{"compound": "C14 W2Ni3Si", "system": "-1% [0001] uniaxial strain", "method": "PBE", "density of states within about 0.4 eV of the Fermi level [states/eV per atom]": 0.948, "energy relative to the unstrained cell [meV/atom]": 1.702, "uniaxial stress, positive in tension [GPa]": -4.137}
{"compound": "LuAg2GaO4", "space_group": "C2/m", "method": "PBE", "mean electron effective mass [m_e]": 0.33}
{"compound": "LaIr3Si2", "space_group": "P6/mmm", "method": "PBE", "density [g/cm³]": 12.52, "mean distance to the nearest neighbour [Å]": 2.598, "lattice constant a [Å]": 5.658, "lattice constant c [Å]": 3.692, "mean distance from the Ir site to its 4 nearest neighbours [Å]": 2.465}
{"compound": "CdS", "space_group": "P63mc", "system": "1.5 GPa", "method": "PBE", "volume [Å³/atom]": 25.5, "lab value": "CdS (F-43m) at ambient pressure: volume = 24.81 Å³/atom (diffraction)"}